formula	space group	case	functional	result	experiment
Pb₅CdTe₆	C2/m, no. 12	+3% uniaxial strain along [010]	DFT (PBE)	lattice constant a 23.51 Å; lattice constant b 4.734 Å; lattice constant c 7.897 Å; density 7.647 g/cm³; mean distance to the nearest neighbour 3.187 Å; shortest distance from Cd to its first shell of neighbours 3.079 Å	-
Sm₂Mn₁₇C₂	C2/m, no. 12	-	DFT (PBE)	lattice constant a 9.565 Å; lattice constant b 8.665 Å; lattice constant c 6.439 Å; β of the conventional cell 98.20 °	-
V₂SeS	C2/m, no. 12	-1.5% uniaxial strain along [010]	DFT (PBEsol)	lattice constant a 13.54 Å; lattice constant b 3.163 Å; lattice constant c 5.715 Å; density 6.352 g/cm³; mean distance to the nearest neighbour 2.357 Å; shortest distance from V to its first shell of neighbours 2.283 Å	-
Ga₃AlO₆	R3, no. 146	-	DFT (PBEsol)	lattice constant a 4.948 Å; lattice constant c 13.34 Å; density 5.849 g/cm³; mean distance to the nearest neighbour 1.908 Å	-
orthorhombic perovskite calcium hafnate	-	-	DFT (LDA)	lattice constant a 5.662 Å; lattice constant b 7.849 Å; lattice constant c 5.473 Å; density 7.279 g/cm³; mean distance to the nearest neighbour 2.103 Å	a = 5.733, b = 7.98, c = 5.57 Å (powder, X-ray diffraction, on the paper's own axes)
H₂MnO₂	-	isolated sheet	DFT (PBEsol)	lattice constant a 3.286 Å; height between the outermost atoms 4.060 Å; shortest distance from Mn to its first shell of neighbours 2.172 Å; longest distance from Mn to its first shell of neighbours 2.172 Å	-
WN	P63mc	-	DFT (PBEsol)	lattice constant a 2.887 Å; lattice constant c 6.399 Å; density 14.23 g/cm³; mean distance to the nearest neighbour 1.987 Å; shortest distance from W to another atom 1.987 Å	WN (phase not stated): density 15940 kg/m³, or 15.94 g/cm³
α-bismuth ferrite	-	-1.5% biaxial strain in the (0001) plane	DFT (PBEsol)	lattice constant a 5.462 Å; lattice constant c 13.82 Å; density 8.727 g/cm³; mean distance to the nearest neighbour 2.002 Å; shortest distance from O to its first shell of neighbours 1.925 Å; longest distance from O to its first shell of neighbours 2.411 Å	unstrained BiFeO3 (rhombohedral R3c): density 8.33 g/cm³ (powder, X-ray density, XRD Rietveld); unstrained BiFeO3 (rhombohedral perovskite, R3c): a = 5.581, c = 13.876 Å (298 K)